Computed values

crystal; space group; case; method; remark; result; experimental value
triclinic BiIrBa₂O₆; #2; -; DFT (LDA); -; "average DOS within approximately ±0.4 eV of the Fermi level 0.499 states/eV per atom; degree of spin polarisation around E_F -26.53 %; highest spin moment of any atom 0.969 μ_B"; -
MoSiGe; I4mm; -; r²SCAN+rVV10; -; atomic volume 14 Å³/atom; -
tetragonal CuTbSb₂; #129; (100) surface plane, 8.6 Å thin film; DFT (PBEsol); -; γ_surf 1.0 J m-2; -
rhombohedral Fe₈TiSc₃; #160; neutral Vac_Sc defect (next to 12 Fe, 1 Sc and 3 Ti), cell size N_atoms = 36; SOGGA; doubtful; "average DOS within approximately ±0.4 eV of the Fermi level 0.917 states/eV per atom; degree of spin polarisation around E_F -4.98 %; total spin moment m_s of the cell 34.66 μ_B; highest spin moment of any atom 1.878 μ_B"; -
monoclinic lead hafnate (PbHfO₃); #11; -; hybrid DFT (HSE06); -; "theoretical width of the largest electronic gap close to E_F 3.327 eV; theoretical electronic gap between occupied and empty levels 3.327 eV"; PbHfO3 (perovskite, Pbam): band gap 3.4 eV (optical measurement)
orthorhombic Mo₂WTa; #44; (010) surface plane, 4.5 Å thin film; HISS; -; average DOS within approximately ±0.2 eV of the Fermi level 0.939 states/eV per atom; -
orthorhombic Ag₂BaGeS₄; #23; -; HLE17; -; theoretical VBM–CBM gap 1.7 eV; Ag2BaGeS4 (tetragonal, I-42m): band gap 2.12 eV
hexagonal Al₂GaLa₂Ge; #187; -; PET-OMAD-S (machine-learned potential); -; lowest ω_opt(Γ) (< 0 if imaginary) -30.71 cm⁻¹; -